## Co5Cu3 in R-3m, +2.25% biaxial strain in the (0001) plane, other dimensions held
DFT-PBEsol results
mean NN distance: 2.499 Å
d$_{min}$(Co–first shell): 2.499 Å
longest Co bond length in the first coordination shell: 2.528 Å

## tetragonal uranium nitride chloride (UNCl) in P4/nmm, no. 129
PBEsol+U+D3(BJ) results
remark: doubtful: it relaxed to a cell whose proportions differ from the given one's by over 8%
volume per atom: 17.4 A^3/atom
measured: volume 17.97 Å³/atom (diffraction)

## rhombohedral Sc$_2$InN in R$\bar{3}$m, no. 166
SevenNet-0 (machine-learned potential) results
C$_{44}$: 37.07 GPa
VRH Poisson's ratio: 0.352
longitudinal sound velocity v$_l$ (polycrystalline): 6.091 km/s
polycrystalline shear wave velocity: 2.912 km/s
elastic Debye temperature θ$_D$: 376.8 K

## hexagonal MnGa$_2$Al$_6$ in P$\bar{6}$2m, no. 189, -1% [0001] uniaxial strain
DFT-r2SCAN results
average transverse strain: 0.195 %

## triclinic C$_7$H$_5$Br$_2$NO$_2$ in P$\bar{1}$, no. 2
DD-RSH-CAM results
calculated band-gap energy: 5.20 eV

## trigonal YZn$_2$O$_6$ in P$\bar{3}$1m, no. 162
DFT-r2SCAN results
remark: doubtful: two programs disagree under PBEsol
power reflection coefficient at 589 nm: 58.94 %
real refractive index (589 nm): 1.368
real refractive index (193 nm): 1.482

## Sr2ZnGeN in P21/m
DFT-HSE06 results
E$_f$: -0.51 eV atom⁻¹

## TaV2Ni6Hg3 in Cmmm
r²SCAN+rVV10 results
D(E) averaged from about 0.4 eV below to about 0.4 eV above E$_F$: 0.794 states/eV per atom

## rhombohedral BiNi$_2$GaO$_6$ in R3, no. 146, -3.6% equibiaxial strain in (11$\bar{2}$0)
DFT-r2SCAN results
volume per atom: 10.2 A^3/atom

## orthorhombic Mn$_3$CP in Cmcm, no. 63
DFT-r2SCAN results
net magnetic moment μ: 1.46 μ_B/atom

## Mn4PdPtNi4 in P4/m
DFT-PBEsol results
isotropic Young's modulus in the Voigt–Reuss–Hill (VRH) scheme: 198.8 GPa
C$_{11}$: 271.2 GPa
C$_{12}$: 125.5 GPa
C$_{13}$: 169.4 GPa
C$_{33}$: 225.3 GPa
C$_{44}$: 123.0 GPa

## rhombohedral PtCuO$_2$ in R$\bar{3}$m, no. 166
SevenNet-0 (machine-learned potential) results
volume per atom: 11.0 A^3/atom